First-principles data

Q: What does r²SCAN+rVV10 give for Ti4CN (Imma)?
A: The E_form is -1.10 eV per atom.

Q: What does r²SCAN give for Th3Co2Sn7 (Cmmm)?
A: The E_form is -0.41 eV per atom.

Task: estimate the r²SCAN result for La2Y2O (P4/mmm).
Answer: E_form -1.23 eV per atom

Task: estimate the r²SCAN result for MgPd2In3 (P-4m2).
Answer: E_form -0.48 eV per atom

Q: What does r²SCAN give for Hf7B4C4 (Immm)?
A: The E_form is -1.01 eV per atom.

Q: What does PBEsol give for Sc3TiN4 (Cmmm)?
A: The E_form is -2.05 eV per atom.

In experiments on HfTiO4 (orthorhombic alpha-PbO2 type, disordered, Pbcn), the formation enthalpy is -2034 kJ/mol (powder, 298 K, oxide-melt solution calorimetry with tabulated oxide enthalpies).
Task: estimate the r²SCANh result for ordered Hf0.5Ti0.5O2 (P21212).
Answer: E_form -3.55 eV per atom

Task: estimate the HSE06 result for ordered In0.5Al0.5Sb (P-4m2).
Answer: E_form -0.25 eV per atom

Task: estimate the r²SCAN+rVV10 result for Tl3In5Se8 (P422).
Answer: E_form -0.64 eV per atom

Task: estimate the r²SCANh result for Ag2HgSnTeSe3 (Cm).
Answer: E_form -0.29 eV per atom

Q: What does HSEsol give for CdIn3AsTe4 (P1)?
A: The E_form is -0.43 eV per atom.

Task: estimate the r²SCAN+rVV10 result for Mg4HgS5 (R3m).
Answer: E_form -1.35 eV per atom

Task: estimate the r²SCAN+rVV10 result for La2Ni2Zn (Immm).
Answer: E_form -0.31 eV per atom

As measured, W2C (P-3m1) has a formation enthalpy of -26.4 kJ/mol (298 K).
Task: estimate the PBEsol result for W2C (P-31m).
Answer: E_form -0.07 eV per atom

Experiment gives TiN (Fm-3m) a formation enthalpy of -336.2 kJ/mol (B1, 298 K).
Task: estimate the r²SCAN result for TiN.
Answer: E_form -1.95 eV per atom

Q: What does r²SCAN+rVV10 give for Cd3Te2S (Cmc21)?
A: The E_form is -0.59 eV per atom.

Task: estimate the r²SCAN result for Sc2SiS (I41/amd).
Answer: E_form -1.44 eV per atom

Q: What does r²SCAN+rVV10 give for Bi3Te2S2 (C2/m)?
A: The E_form is -0.20 eV per atom.

Q: What does r²SCAN give for Y2Ni4GaSi3 (P-4m2)?
A: The E_form is -0.81 eV per atom.

Task: estimate the r²SCAN result for Ca4GdSe5 (I4/mmm).
Answer: E_form -2.25 eV per atom

As measured, Ta2O5 (phase not stated) has a formation enthalpy of -489 kcal/mol, or -3.029 eV/atom (298 K).
Q: What does r²SCANh give for Ta2O5 (C2)?
A: The E_form is -2.68 eV per atom.

Q: What does r²SCAN+rVV10 give for Ti3Mo2 (I4/mmm)?
A: The E_form is -0.02 eV per atom.

Q: What does r²SCAN give for ordered Hg0.5Cd0.5O (C2/m)?
A: The E_form is -0.83 eV per atom.

Task: estimate the r²SCAN result for Li3Pd4Sb (I4/mmm).
Answer: E_form -0.54 eV per atom

Q: What does r²SCAN give for MgGaF5 (C2/c)?
A: The E_form is -3.26 eV per atom.

Task: estimate the r²SCAN+rVV10 result for thortveitite-type In2Ge2O7 (C2/m).
Answer: E_form -1.88 eV per atom

Task: estimate the r²SCAN+rVV10 result for Li3Zn (I4/mmm).
Answer: E_form -0.06 eV per atom

Q: What does r²SCAN+U give for NaMnSi2O6 (C2/c)?
A: The E_form is -2.73 eV per atom.

Q: What does r²SCAN give for Pd7Se2 (P21/c)?
A: The E_form is -0.17 eV per atom.

Q: What does PBEsol give for AlZr4N3 (P63/mmc)?
A: The E_form is -1.58 eV per atom.

Q: What does r²SCAN give for V2CAs (P63/mmc)?
A: The E_form is -0.62 eV per atom.

Task: estimate the r²SCAN result for pyrochlore Lu2Mn2O7.
Answer: E_form -2.93 eV per atom